Calculated properties

tetradymite Bi2Te2S (-3% uniaxial deformation along [11-20], cell otherwise fixed) was studied in LDA, where its theoretical smallest direct gap equals 0.252 eV. As measured, unstrained Bi2Te2S (R-3m) has a band gap of 0.22 eV (polycrystal, from the Seebeck coefficient against temperature). ScYN2 (space group P2/m) was studied in PET-OMAD-S (machine-learned potential), where its bulk modulus K equals 171 GPa.